First-principles data

formula & space group & case & method & mean atomic volume [Å3/atom] & observed \\
\hline
NbPt5Zn2 & I4/mmm & -2% biaxial strain in the (001) plane & DFT-PBEsol & 14 & - \\
Nb$_{2}$Mo$_{3}$N$_{5}$ (niobium molybdenum nitride) & P$\bar{6}$m2 & - & DFT-PBEsol & 10 & - \\
C40 TiSi2 & P6222 & at 3 GPa & CHGNet 0.3.0 (machine-learned potential) & 14 & TiSi2 (Fddd) at ambient pressure: volume = 14.14 Å³/atom (diffraction) \\
Sr$_{3}$Ca$_{3}$HfO$_{8}$ (strontium calcium hafnium oxide) & C2/m & uniaxially strained by +1% along [001] & DFT-HSE06 & 16 & - \\
Co-Cu-Al compound CoCu$_{6}$Al$_{7}$ & P2/m & - & DFT-HSE06 & 13 & - \\
SrNbNO2 & Ima2 & at 5 GPa & DFT-HSE06 & 13 & - \\
Cu$_{2}$TiN$_{2}$ (copper titanium nitride) & P$\bar{3}$m1 & - & DFT-r2SCAN & 10 & - \\
SnSiAs2 & I-42d & - & DFT-r2SCAN & 24 & - \\
ZrNbP2 & P-6m2 & at 5 GPa & DFT-PBEsol & 16 & - \\
Ag$_{3}$HfF$_{7}$ (silver hafnium fluoride) & Cm & uniaxially strained by +2.4% along [100] & DFT-r2SCAN & 14 & - \\
MgCdZn$_{4}$Se$_{6}$ (magnesium cadmium zinc selenide) & P3m1 & uniaxially strained by -2.25% along [1$\bar{1}$00] & DFT-HSE06 & 24 & - \\
HAlSeO$_{5}$ & C2/c & - & DFT-PBEsol & 11 & - \\
TiPtGe & P4/nmm & - & DFT-PBEsol & 18 & - \\
AlBiS (aluminum bismuth sulfide) & Cmc2$_{1}$ & - & PET-OMat-S (machine-learned potential) & 28 & - \\
ordered In$_{0.6}$Ga$_{0.4}$As & C2 & - & DFT-PBEsol & 26 & - \\
ordered GeS$_{0.2}$Se$_{0.6}$Te$_{0.2}$ & R3m & R3m ordered phase, 7% dissimilar pairs & SevenNet-l3i5 (machine-learned potential) & 25 & - \\
Zr-Ni-Bi compound Zr$_{6}$NiBi$_{2}$ & P$\bar{6}$2m & - & DFT-HSE06 & 22 & - \\
Cd2Zr3O8 & C2/m & +1% biaxial strain in the (010) plane & DFT-HSE06 & 14 & - \\
V2Re2Mo3 & C2/m & - & DFT-PBEsol & 14 & - \\
ordered MgHf$_{0.5}$Zr$_{0.5}$IrGa & P$\bar{4}$m2 & - & GAM & 17 & - \\
InSiTe3 & P-31m & +1% biaxial strain in the (0001) plane & vdW-DF2 & 36 & - \\
Nb-Co compound Nb$_{5}$Co$_{2}$ & I4/mmm & - & DFT-r2SCAN & 16 & - \\
Ti-Ta-Ni-Ga compound TiTaNiGa$_{5}$ & P4/mmm & - & DFT-r2SCAN & 15 & - \\
Rh-Sn compound RhSn$_{2}$ & Cmce & -1% isotropic strain within the (010) plane & DFT-r2SCAN & 20 & unstrained RhSn2 (I4/mcm): volume = 19.37 Å³/atom (diffraction) \\